DFT results

TiAg3 (space group P4/mmm); EAM (force field) (remark: without LO-TO splitting); highest-frequency Γ mode without LO–TO splitting 224 cm⁻¹
BeSnS2 (space group P-4m2); PET-OMat-S (machine-learned potential) (remark: without LO-TO splitting); highest-frequency Γ mode without LO–TO splitting 499 cm⁻¹
antifluorite Li2Se (space group Fm-3m), ε_[111] = -2%, uniaxial; DFT (PBEsol) (remark: without LO-TO splitting); highest-frequency Γ mode without LO–TO splitting 365 cm⁻¹
MgHgSeTe (space group R3m); PET-OMAD-S (machine-learned potential) (remark: without LO-TO splitting); highest-frequency Γ mode without LO–TO splitting 243 cm⁻¹
B3N2As (space group I-4m2), ε_[100] = -2%, uniaxial; DFT (PBEsol) (remark: without LO-TO splitting); highest-frequency Γ mode without LO–TO splitting 1004 cm⁻¹
NbVRuC (space group P-6m2); DFT (PBEsol) (remark: without LO-TO splitting); highest-frequency Γ mode without LO–TO splitting 674 cm⁻¹
hexagonal diamond Si (space group P63/mmc); PET-OMAD-S (machine-learned potential) (remark: without LO-TO splitting); highest-frequency Γ mode without LO–TO splitting 500 cm⁻¹; vs experimental value: highest zone-centre phonon 516 cm⁻¹ (4-layer polytype, powder, Raman at room temperature)
rock-salt NaCl (space group Fm-3m), (001) biaxial strain, ε = -0.75%; DFT (LDA) (remark: without LO-TO splitting); highest-frequency Γ mode without LO–TO splitting 206 cm⁻¹; vs experimental value: NaCl (Fm-3m): highest zone-centre phonon 164 cm⁻¹ (film, far-infrared transmission)
TiWN (space group I41md); DFT (r2SCAN) (remark: without LO-TO splitting); highest-frequency Γ mode without LO–TO splitting 633 cm⁻¹
Al3P2As (space group P3m1); DFT (PBEsol) (remark: without LO-TO splitting); highest-frequency Γ mode without LO–TO splitting 434 cm⁻¹
KCuTe (space group P4/nmm); PET-OMAD-S (machine-learned potential) (remark: without LO-TO splitting); highest-frequency Γ mode without LO–TO splitting 153 cm⁻¹
YGaN2 (space group I-42d); PET-OMAD-S (machine-learned potential) (remark: without LO-TO splitting); highest-frequency Γ mode without LO–TO splitting 632 cm⁻¹
CaAl2Si2-type BaMg2As2 (space group P-3m1); PET-OMAD-S (machine-learned potential) (remark: without LO-TO splitting); highest-frequency Γ mode without LO–TO splitting 257 cm⁻¹
hexagonal WC, (0001) biaxial strain, ε = +1%; DFT (PBEsol) (remark: without LO-TO splitting); highest-frequency Γ mode without LO–TO splitting 610 cm⁻¹
rutile PtO2 (space group P42/mnm); DFT (PBEsol) (remark: without LO-TO splitting); highest-frequency Γ mode without LO–TO splitting 738 cm⁻¹; vs experimental value: PtO2 (α, P-3m1): highest zone-centre phonon 560 cm⁻¹ (Eg, highest of Raman-active modes only, Raman scattering)
RbN3 (space group P4/mmm), (100) biaxial strain, ε = -1.5%; DFT (PBEsol) (remark: without LO-TO splitting); highest-frequency Γ mode without LO–TO splitting 2161 cm⁻¹; vs experimental value: unstrained RbN3 (I4/mcm): highest zone-centre phonon 2008 cm⁻¹ (infrared)
ZrMoN (space group P3m1); DFT (r2SCAN) (remark: without LO-TO splitting); highest-frequency Γ mode without LO–TO splitting 540 cm⁻¹
Hf2Au (space group I4/mmm); DFT (PBEsol) (remark: without LO-TO splitting); highest-frequency Γ mode without LO–TO splitting 168 cm⁻¹
BaCu2O2 (space group I4/mmm); DFT (PBEsol) (remark: without LO-TO splitting); highest-frequency Γ mode without LO–TO splitting 392 cm⁻¹
B1 NaH, under 3 GPa pressure; DFT (PBE) (remark: without LO-TO splitting); highest-frequency Γ mode without LO–TO splitting 602 cm⁻¹; vs experimental value: NaH (Fm-3m) at ambient pressure: highest zone-centre phonon 500.3 cm⁻¹ (powder, zone-centre TO phonon)
rosiaite-type PbSb2O6; DFT (PBEsol) (remark: without LO-TO splitting); highest-frequency Γ mode without LO–TO splitting 640 cm⁻¹
ordered In0.75Al0.25As (space group P-4m2); DFT (PBEsol) (remark: without LO-TO splitting); highest-frequency Γ mode without LO–TO splitting 339 cm⁻¹
rock-salt BaS (space group Fm-3m), (111) biaxial strain, ε = +0.75%; DFT (PBEsol) (remark: without LO-TO splitting); highest-frequency Γ mode without LO–TO splitting 145 cm⁻¹; vs experimental value: unstrained BaS (Fm-3m): highest zone-centre phonon 150 cm⁻¹ (infrared reflection TO mode)
ordered Si0.5Ge0.25Sn0.25 (space group Pmm2), (001) biaxial strain, ε = +1.5%; PET-OMAD-S (machine-learned potential) (remark: without LO-TO splitting); highest-frequency Γ mode without LO–TO splitting 437 cm⁻¹